DFT results

Task: estimate the PBEsol result for Ga2Se3 [No. 167] (under 2 GPa pressure).
Answer: atomic volume 20.7 Å3/atom
As measured, Ga2Se3 (Cc) at ambient pressure has a volume of 24.56 Å³/atom (diffraction).

Task: estimate the PBE result for B2 AlNi (biaxial ε∥ = +4.5%, (111) plane).
Answer: atomic volume 13.0 Å3/atom
In the lab, unstrained AlNi (Pm-3m) shows a volume of 11.96 Å³/atom (diffraction).

Task: estimate the SevenNet-l3i5 (machine-learned potential) result for InAl2As3 [No. 156] (+0.8% [0001] uniaxial strain).
Answer: atomic volume 25.7 Å3/atom

Q: What does SevenNet-l3i5 (machine-learned potential) give for Al4P2AsSb [No. 25] (-2% [010] uniaxial strain)?
A: The atomic volume is 23.4 Å3/atom.

Task: estimate the PBE+SOC result for rock-salt GeSe.
Answer: atomic volume 22.7 Å3/atom
Experiment gives GeSe (Pnma) a volume of 22.91 Å³/atom (diffraction).

Task: estimate the PET-MAD-S 1.6 (machine-learned potential) result for Nb3S4 [No. 176].
Answer: atomic volume 19.6 Å3/atom

Task: estimate the LDA result for AgCuAl2 [No. 99].
Answer: atomic volume 14.5 Å3/atom

Q: What does SevenNet-0 (machine-learned potential) give for RuVO4 [No. 14]?
A: The atomic volume is 9.7 Å3/atom.

Q: What does PBE give for B2 FeCo [Pm-3m]?
A: The atomic volume is 11.5 Å3/atom.
Experiment gives it a volume of 11.66 Å³/atom (diffraction).

Q: What does PBEsol+D3(BJ) give for AlB3N4 [No. 44] (remark: doubtful: it relaxed to a cell whose proportions differ from the given one's by over 8%)?
A: The atomic volume is 9.2 Å3/atom.

Task: estimate the r2SCAN result for fluorite ThO2.
Answer: atomic volume 14.6 Å3/atom
Experimentally, it has a volume of 14.63 Å³/atom (diffraction).

Task: estimate the PBE result for filled skutterudite TbFe4P12.
Answer: atomic volume 13.9 Å3/atom

Task: estimate the LDA result for MoSeTe [No. 187].
Answer: atomic volume 21.9 Å3/atom

Q: What does MACE-MPA-0 (machine-learned potential) give for HfNbSi2O8 [No. 119]?
A: The atomic volume is 11.0 Å3/atom.

Task: estimate the PBE result for InGaAlN3 [No. 156] (biaxial ε∥ = -2.25%, (0001) plane).
Answer: atomic volume 12.3 Å3/atom

Task: estimate the GFN1-xTB (tight binding) result for AlB4N3As2 [No. 8] (under 1 GPa pressure) (remark: doubtful: it relaxed to a cell whose proportions differ from the given one's by over 8%).
Answer: atomic volume 11.9 Å3/atom

Task: estimate the PET-OMat-S (machine-learned potential) result for PbGe7 [No. 156].
Answer: atomic volume 26.2 Å3/atom

Q: What does PBE give for La2Co2AlAs [No. 99] (biaxial ε∥ = +1%, (001) plane)?
A: The atomic volume is 21.2 Å3/atom.

Task: estimate the PET-OMat-S (machine-learned potential) result for SrBaRhO4 [No. 107] (biaxial ε∥ = -1.2%, (001) plane).
Answer: atomic volume 14.7 Å3/atom

Q: What does GFN1-xTB (tight binding) give for ordered TiS1.25Se0.75 [No. 156] (P3m1-ordered, unlike-pair fraction 30%) (remark: doubtful: it relaxed to a cell whose proportions differ from the given one's by over 8%)?
A: The atomic volume is 17.8 Å3/atom.

Task: estimate the PET-MAD-S 1.6 (machine-learned potential) result for HfZr2TiO8 [No. 115] (under 8 GPa pressure).
Answer: atomic volume 10.5 Å3/atom

Q: What does PBE give for SiSbAsO7 [P63] (at 20 GPa)?
A: The atomic volume is 11.5 Å3/atom.

Task: estimate the vdW-DF-C09 result for 2H-WSe2 [P63/mmc].
Answer: atomic volume 20.3 Å3/atom
Experiment gives WSe2 (P63/mmc) a volume of 20.15 Å³/atom (diffraction).

Q: What does rev-vdW-DF2 give for WMoO6 [Imma]?
A: The atomic volume is 14.1 Å3/atom.